optB88-vdW run on SrMg2Bi2 (space group I4/mmm), (001)-plane biaxial strain: +2% finished: energy relative to the unstrained structure = 5.227 meV per atom, average of the two in-plane principal stresses (tension taken as positive) = 1.340 GPa
r2SCAN meta-GGA run on B6As3PSb2 (space group P1) finished: ε(0) = 10
DFT (PBEsol) run on Bi2In2S5O (space group P1) finished: electron band mass = 0.56 m_0
HSE06 hybrid DFT run on Ni2SiO4 (space group Fd-3m), biaxially strained by +1.6% in the (110) plane, cell otherwise fixed finished: avg. NN distance rNN = 1.786 angstrom, smallest first-neighbour distance of silicon = 1.666 angstrom, maximum first-shell Si–neighbour separation r_max = 1.667 angstrom
vdW-DF2 run on WVRh6 (space group P-6m2) (remark: doubtful: it includes the strain energy of another functional's geometry) finished: formation energy per atom = -0.2 eV per atom
r2SCAN meta-GGA run on Rb2ZrBr6 (space group Fm-3m) finished: average high-frequency dielectric constant = 3.256, orientationally averaged refractive index in the long-wavelength limit = 1.804, birefringence n∥ − n⊥ relative to the optic axis = 0.000
DFT-LDA run on InAl3P2Sb2 (space group Cmm2) (remark: doubtful: it includes the strain energy of another functional's geometry) finished: formation energy per atom = -0.2 eV per atom
DFT (PBEsol) run on Ag2TlBiCl6 (space group R3) finished: unit-cell parameter a = 7.050 angstrom, length of lattice vector c = 18.92 angstrom, density = 5.148 g/cm³, avg. NN distance rNN = 2.703 angstrom, mean bond length at the Ag site for 6-fold coordination = 2.730 angstrom
DFT (PBEsol) run on Ti6PdAu (space group Pm-3) finished: density of states N(E) averaged over approximately EF ± 0.2 eV = 1.171 states/eV per atom, VRH shear modulus G = 61.56 GPa, Hill-averaged Young's modulus = 162.7 GPa, stiffness matrix element C11 = 259.6 GPa, stiffness matrix element C12 = 97.74 GPa, stiffness matrix element C44 = 51.20 GPa
r2SCAN meta-GGA run on Mg2HgZnTe4 (space group P3m1) finished: hole effective mass (harmonic mean over directions) = 0.252 m_0
HSE06 hybrid DFT run on hcp Al (space group P63/mmc) finished: average volume per atom = 16 Å³ per atom [lab value: Al (Fm-3m): volume = 16.60 Å³/atom (diffraction)]
MACE-MPA-0 (machine-learned potential) run on tetragonal zircon BiVO4 (space group I4_1/amd), uniaxial strain ∥ [100]: +1.6%, transverse dimensions constant (remark: without LO-TO splitting) finished: top zone-centre optical mode = 853 cm⁻¹ [lab value: unstrained BiVO4 (I41/amd): highest zone-centre phonon = 858 cm⁻¹ (Raman)]
r2SCAN meta-GGA run on wurtzite InN (space group P63mc) finished: unit-cell parameter a = 3.551 angstrom, length of lattice vector c = 5.728 angstrom, density = 6.839 g/cm³, avg. NN distance rNN = 2.163 angstrom, smallest first-neighbour distance of nitrogen = 2.163 angstrom, maximum first-shell N–neighbour separation r_max = 2.173 angstrom [lab value: a = 3.54, c = 5.74 Å (wurtzite), density = 6.9 g/cm³]
DFT-LDA run on Sr2LaTaO6 (space group R-3) (remark: doubtful: it includes the strain energy of another functional's geometry) finished: formation energy per atom = -3.5 eV per atom
r2SCAN+SOC run on Ta4C2PS (space group P-6m2) finished: formation energy per atom = -0.8 eV per atom
HSE06 hybrid DFT run on Mg6CdZnS8 (space group P4/mmm) finished: calculated band gap Eg = 1.3 eV
SevenNet-0 (machine-learned potential) run on Pd2AgAu (space group P2/m) finished: average volume per atom = 17 Å³ per atom
BEEF-vdW run on Pb4Se3S (space group Cm) finished: average volume per atom = 41 Å³ per atom
MS1 run on TiSi3C4 (space group Pmm2), (001)-plane biaxial strain: -0.5% finished: average volume per atom = 11 Å³ per atom
DFT (PBEsol) run on Cd4PbS4Se (space group R3m), at the lattice parameters of Cd4HgS4Se (remark: without LO-TO splitting) finished: top zone-centre optical mode = 322 cm⁻¹
PET-OMAD-S (machine-learned potential) run on BaAs2Sb (space group C2/m) finished: VRH shear modulus G = 12.94 GPa, Hill-averaged Young's modulus = 34.26 GPa, Voigt-Reuss-Hill Poisson ratio ν_VRH = 0.324, polycrystalline longitudinal sound velocity = 2.949 km s⁻¹, vt (polycrystal) = 1.505 km s⁻¹, Debye temperature from elastic constants = 162.1 K
HISS run on TiNb2 (space group Cmcm) finished: average volume per atom = 18 Å³ per atom
PBEsol on HSE06 bands with spin–orbit coupling run on Ga3P2As (space group I-4m2) finished: hole mobility at 300 K averaged over x, y and z = 341.2 cm²/Vs, basal-plane hole mobility at 300 K = 358.7 cm²/Vs, hole mobility along the c axis at 300 K = 306.3 cm²/Vs
HSE06 hybrid DFT run on Ta3MoSnP3 (space group Amm2) (remark: doubtful: it includes the strain energy of another functional's geometry) finished: formation energy per atom = -0.6 eV per atom